Calculations on the (100) surface plane of Fe₄Co (C2/m) (11.4 Å thin film) with DFT-PBEsol yield a WF of 4.25 eV. Calculations on a sheet of Al2Cl5F with PW91 yield a calculated energy gap of 5.30 eV. Calculations on a thin film exposing the (100) face of CaPd₂As₂ (slab thickness of about 9 Å, indexed in the ordered cell, As atoms nearest the surface replaced with Si) with DFT-PBEsol yield a WF of 4.13 eV. Calculations on Ti₂N₂O (Cmc2₁) with DFT-PBE yield a G_H of 29.59 GPa, a Young's modulus E in the Hill approximation of 80.85 GPa, a Voigt-Reuss-Hill Poisson ratio ν_VRH of 0.366, an aggregate compressional wave velocity V_P of 7.097 km/s and a polycrystalline shear wave velocity of 3.260 km/s. Calculations on Ta₇Nb (Im3̄m) with DFT-PBE yield a length of lattice vector a of 6.633 angstrom. With PW91, we obtain for Sb substituting for Se (site 1 of 2) in KNaLi₂Se₂ (P4mm) (1 out of 8) (remark: doubtful: it includes the strain energy of another functional's geometry) a substitutional energy of 3.23 eV. Calculations on the (100) surface plane of Ga₃P₂As (I4̄m2) (7.8 Å thin film) with DFT-PBEsol yield a mean nearest-neighbour distance of 2.350 angstrom, a z_max − z_min of the slab's atomic positions of 6.387 angstrom and a shortest nearest-neighbor distance of 2.320 angstrom. Calculations on Co₂Cu (I4/mmm) with DFT-PBE yield a frequency of the lowest Γ-point optical mode (negative values denote imaginary frequencies) of 164.3 cm⁻¹. With DFT-PBE, we obtain for F substituting for O (next to 1 Ga) in Sc₂InGaO₆ (Cm) (1 out of 18) a substitutional energy of 0.43 eV. With DFT-PBE, we obtain for Si₂C (C222₁) a formation energy of 0.38 eV per atom. Calculations on Si substituting for Sb in Al₄PAs₂Sb (R3m) (1 out of 4) with DFT-PBEsol yield a substitutional energy of 0.52 eV. With MACE-MPA-0 (machine-learned potential), we obtain for Mg₂HfZrO₆ (R3) a formation energy of -3.27 eV per atom. With DFT-PBE, we obtain for Ga2AlSb3 (P3m1) a length of lattice vector a of 4.403 angstrom and a c-axis length of 10.75 angstrom. Calculations on a 2D sheet of Ga₆TeSe₂S₃ with HSE06@PBE (remark: doubtful) yield an electron affinity χ of 3.99 eV. Calculations on a neutral Ga vacancy defect in GaAl₃O₆ (R3) (40 atoms per supercell, pure elements as reference) with DFT-r2SCAN (remark: doubtful: it includes the strain energy of another functional's geometry) yield a defect formation energy of 9.34 eV. Calculations on Ge3SSeTe (P3m1) with PET-OMAD-S (machine-learned potential) yield a formation energy of -0.19 eV per atom. Calculations on a neutral N vacancy defect (site 3 of 8) in SiGe₅N₈ (Pm) (28 atoms per supercell, pure elements as reference) with DFT-PBE yield a defect formation energy of 2.29 eV. With MACE-MPA-0 (machine-learned potential), we obtain for CuSe2 (Pnnm) (remark: doubtful: it relaxed to a cell whose proportions differ from the given one's by over 8%) an average volume per atom of 20.9 Å^3/atom. Experimentally, CuSe2 (Pnnm) has a volume of 19.43 Å³/atom (diffraction). Calculations on MgLaGa (P6̄2m) with PET-OMat-S (machine-learned potential) yield a formation energy of -0.48 eV per atom. With PBE+D3(BJ), we obtain for a 2D sheet of Sn₂Ge₂Se₅S₃ (remark: doubtful) an IP of 6.00 eV. Calculations on a neutral Al vacancy defect (site 4 of 4) in Ti₂NbAl₉ (P1̄) (24 atoms per supercell, pure elements as reference) with revTPSS (remark: doubtful: it includes the strain energy of another functional's geometry) yield a defect formation energy of 2.71 eV. With DFT-r2SCAN, we obtain for the (110) surface of Zr2CN (P4/mmm) (11.5 Å film) a surface formation energy of 1.60 J/m². With DFT-PBEsol, we obtain for the (110) surface of Fe5Co4Ni (P4/mmm) (5.9 Å film) a mean nearest-neighbour distance of 2.377 angstrom, a z_max − z_min of the slab's atomic positions of 4.075 angstrom and a shortest nearest-neighbor distance of 2.321 angstrom. Calculations on a sheet of Bi2Sb2SeTe5 (Cm) (2 layers) with DFT-HSE06 (remark: doubtful) yield an electron affinity χ of 4.35 eV.